Computed values

## BaNbS3 in Pma2, orthorhombic
DFT (r2SCAN) results
cell volume per atom: 24.8 Å³/atom

## LaGdC4 in Cmmm, orthorhombic
DFT (r2SCAN) results
cell volume per atom: 15.9 Å³/atom

## Cs2CuRhBr6 in Fm-3m
r2SCAN+rVV10 results
cell volume per atom: 27.9 Å³/atom

## Rb2CuTaS4 in Fddd, orthorhombic
DFT (r2SCAN) results
cell volume per atom: 28.4 Å³/atom
measured: volume 28.19 Å³/atom (diffraction)

## rhombohedral double perovskite Ba2BiTaO6
r2SCANh results
cell volume per atom: 15.7 Å³/atom

## YAgSi in P-62m
DFT (r2SCAN) results
cell volume per atom: 20.0 Å³/atom

## NaMnTiI6 in P312, trigonal
r2SCAN+U+rVV10 results
cell volume per atom: 35.4 Å³/atom

## TaO2I in Cmcm, orthorhombic
r2SCAN+rVV10 results
cell volume per atom: 19.0 Å³/atom

## KCa(OH)3 in R3c, rhombohedral
r2SCAN+rVV10 results
cell volume per atom: 12.2 Å³/atom

## Na4AuTlSn3 in Cc, monoclinic
DFT-PBE results
cell volume per atom: 30.0 Å³/atom

## Mn2(CN2)N in R-3m, rhombohedral
DFT (r2SCAN) results
cell volume per atom: 10.2 Å³/atom

## LiUNbO6 in P21/c
r2SCAN+U results
cell volume per atom: 13.6 Å³/atom